DFT-PBEsol run on two-layer pseudowollastonite (calcium metasilicate), +1.2% strain applied along the [001] axis finished: lowest optical phonon frequency at Γ (imaginary shown as negative) = 67.45 1/cm, ⟨ε∞⟩ = 2.911, static refractive index n(0) averaged over directions = 1.706 [experimental value: unstrained CaSiO3 (pseudowollastonite, C2/c): refractive index 1.611 (at 589 nm)]
DFT-HSE06 run on magnesium germanium phosphide (P-4m2, no. 115), -1% strain applied along the [100] axis finished: calculated energy gap = 1.0 eV [experimental value: unstrained MgGeP2 (sphalerite, F-43m): band gap 2.0 eV]
DFT-PBEsol run on LaRbO2 (P6_3/mmc, no. 194) finished: lowest optical phonon frequency at Γ (imaginary shown as negative) = 36.67 1/cm, ⟨ε∞⟩ = 3.870, static refractive index n(0) averaged over directions = 1.967, birefringence (ne − no) = -0.157
HSEsol run on ZnRh2Ti (P4/mmm, no. 123) finished: volume = 14 Å^3/atom
OFR2 run on CdAu2GeTe4 (I-42m, no. 121) finished: N(E) within ~0.2 eV of EF = 0.102 states/eV per atom
HSE06+D3 run on nitrogen (P6_3/mmc, no. 194), +4.5% strain applied along the [11-20] axis finished: calculated minimum vertical band gap = 9.263 eV, E_strain = 0.121 meV/atom, uniaxial stress (+ tensile, − compressive) = 0.123 GPa [experimental value: N2 (Pa-3): optical gap 8.5 eV (film, 6 K, VUV absorption)]
HSE06+BSE run on ZnMg3O4 (P3m1, no. 156), (0001) in-plane biaxial strain of -0.75% finished: ground-state direct-exciton binding energy = 0.666 eV, lowest dipole-allowed exciton energy = 3.193 eV, index of refraction at 589 nm (excitons included) = 1.862
DFT-HSE06 run on SnLi2K2Se4 (C2/m, no. 12) finished: lowest optical phonon frequency at Γ (imaginary shown as negative) = 65.95 1/cm
DFT-PBEsol run on Pb5ZnS6 (P-3m1) finished: volume = 24 Å^3/atom
PET-OMat-S (machine-learned potential) run on Zn3CaSe4 (Pm, no. 6) finished: volume = 26 Å^3/atom
DFT-PBEsol run on LiBaSrO6I (R3) finished: electron band mass = 0.61 m_0
HISS+SOC run on Bi3Ga2AlRb3H3 (R3, no. 146) finished: energy of mixing ΔE_mix (reference states: RbGaBiH and RbAlBiH, both in space group P3m1) = 2.962 meV/atom
DFT-r2SCAN run on HgBe3Te4 (P-43m, no. 215) finished: birefringence (ne − no) = 0.000
HISS run on SnPt (P2_13, no. 198) finished: volume = 19 Å^3/atom [experimental value: SnPt (P63/mmc): volume 19.81 Å³/atom (diffraction)]
DFT-PBEsol run on PdCuZn4 (C2/m) (remark: without LO-TO splitting) finished: highest optical phonon frequency at Γ = 225 1/cm
DFT-PBEsol run on IrCu8 (I4/mmm) finished: lowest optical phonon frequency at Γ (imaginary shown as negative) = 126.4 1/cm